First-principles data

Within DFT (PBEsol), KRuO3 in R-3 is found to have a V/N of 14 Å3/atom.
Within GFN1-xTB (tight binding), Al3InP4 in #38 is found to have a V/N of 23 Å3/atom.
Within PET-OMat-S+D3(BJ) (machine-learned potential), Ta3NbO10 in P1 is found to have a V/N of 12 Å3/atom.
Within HSE06 hybrid DFT, WO3 in #221 (pressurized to 10 GPa) is found to have a V/N of 13 Å3/atom. Experimentally, WO3 (P21/c) at ambient pressure has a volume of 13.22 Å³/atom (diffraction).
Within DFT (PBEsol), Al5Zn3Sr2 in #115 is found to have a V/N of 21 Å3/atom.
Within r2SCAN+D3(BJ), O2BrF in Cc (at 3 GPa) is found to have a V/N of 14 Å3/atom.
Within PET-MAD-S 1.6 (machine-learned potential), InHg2Y2 in #127 is found to have a V/N of 26 Å3/atom.
Within DFT (PBEsol), PbHf5 in #65 is found to have a V/N of 22 Å3/atom.
Al5CoRu5Mo in #119 was studied in PET-OMat-S (machine-learned potential), where its V/N equals 14 Å3/atom.
Within r2SCAN+D3(BJ), BiSb3As4Te4 in #8 is found to have a V/N of 30 Å3/atom.
Within r2SCAN meta-GGA, Sc2TaC2 in C2/c is found to have a V/N of 15 Å3/atom.
rock-salt TiC was studied in r2SCAN meta-GGA, where its V/N equals 10 Å3/atom. Measurements on it find a volume of 10.13 Å³/atom (diffraction).
Within SevenNet-l3i5+D3(BJ) (machine-learned potential), Zr2SiGeO8 in #119 is found to have a V/N of 12 Å3/atom.
Cd5OTe4 in #119 was studied in PET-OMat-S (machine-learned potential), where its V/N equals 31 Å3/atom.
Within r2SCAN meta-GGA, Pb2Sb2Te3S2 in #8 is found to have a V/N of 34 Å3/atom.
Mg3Sc2O6 in R3m was studied in r2SCAN+rVV10, where its V/N equals 12 Å3/atom.
Within DFT (PBEsol), Pd2TiZrSi4 in #6 (ε_biax = -0.75% in the (001) plane) is found to have a V/N of 15 Å3/atom.
Within BEEF-vdW, Rh7Al in Fm-3m (-1.5% biaxial strain in the (001) plane) is found to have a V/N of 14 Å3/atom.
Ga2AlZn3Hf in #12 (C2/m ordering, 67% unlike pairs) was studied in r2SCAN meta-GGA, where its V/N equals 18 Å3/atom.
Within MS-B86bl, Ag2Pd5Se in #107 is found to have a V/N of 16 Å3/atom.
Ga2In2PSb3 in #156 (pressurized to 4 GPa) was studied in r2SCAN meta-GGA, where its V/N equals 28 Å3/atom.
IrHfSi in #62 was studied in MACE-MPA-0 (machine-learned potential), where its V/N equals 16 Å3/atom.
Within DFT (PBEsol), La2PtPd in Pmc21 is found to have a V/N of 24 Å3/atom.
Ti3Pd3Ge2Si in Imm2 was studied in SevenNet-l3i5 (machine-learned potential), where its V/N equals 17 Å3/atom.